Compound & Theory & Bulk modulus [GPa] & experimental value \\
\hline
CsCl-type LaAg & MS2 & 55 & bulk modulus = 48.9 GPa (270 K, from measured elastic constants) \\